First-principles data

PdCoB2 (P21/c), 2 + 2 superlattice by AM05 (remark: doubtful: it includes the strain energy of another functional's geometry) → ΔHf -0.19 eV atom⁻¹
CoInSn (P4/mbm), 1 + 1 superlattice by LDA (remark: doubtful: it includes the strain energy of another functional's geometry) → ΔHf -0.12 eV atom⁻¹
CuNiNa2As2 (P-6m2) by GGA-PBEsol → ΔHf -0.18 eV atom⁻¹
CsCl-type AlPt by RPA@r2SCAN → ΔHf -0.96 eV atom⁻¹; vs measured: AlPt (P213): formation enthalpy = -199.9 kJ/mol (quoted from the de Boer and Pretorius compilations)
Zr2Mg (R-3m) by HSE (remark: doubtful: it includes the strain energy of another functional's geometry) → ΔHf 0.02 eV atom⁻¹
Ba3STeSe (P2/c), 2 + 2 superlattice by r²SCAN → ΔHf -2.29 eV atom⁻¹
Ga2Pt2La (P4/nmm) by SevenNet-0 (machine-learned potential) → ΔHf -1.01 eV atom⁻¹
SnCa6GeO2 (P4/mmm), 1 + 1 superlattice by LDA (remark: doubtful: it includes the strain energy of another functional's geometry) → ΔHf -1.81 eV atom⁻¹
Sn2Au5Cu5 (P21), 2 + 2 superlattice by HSE → ΔHf -0.05 eV atom⁻¹
Na2Cu2BrClI2 (P3m1), 2 + 2 superlattice by GGA-PBEsol → ΔHf -0.93 eV atom⁻¹
AuCuPtTi (I-4m2) by SevenNet-l3i5 (machine-learned potential) → ΔHf -0.48 eV atom⁻¹
In2H2SeS (P-1), 2 + 2 superlattice by PET-OMAD-S+D3(BJ) (machine-learned potential) (remark: doubtful: it relaxed to a cell whose proportions differ from the given one's by over 8%) → ΔHf -0.31 eV atom⁻¹